When Ge1 Hf1 O8 Si2 [Imm2, No. 44] (+1% biaxial strain in the (001) plane) is calculated with GLLB-SC, the directionally averaged hole effective mass (harmonic mean) is 2.309 m_e. When ramsdellite MnO2 [Pnma, No. 62] is calculated with DFT (PBE), the directionally averaged hole effective mass (harmonic mean) is 1.767 m_e and the largest local magnetic moment (spin contribution) is 2.596 μ_B. Measurements on MnO2 (rutile, P42/mnm) find an ordered moment of 2.34 μB (for Mn, neutron scattering). We ran DFT (PBE) on Bi1 Hf2 K1 O6 [Pmm2, No. 25] (-1.5% uniaxial strain along [100]) (remark: doubtful) and found that its directionally averaged hole effective mass (harmonic mean) is 1.711 m_e. We ran rev-vdW-DF2 on W3MoS8 [P-6m2] and found that its directionally averaged hole effective mass (harmonic mean) is 0.734 m_e.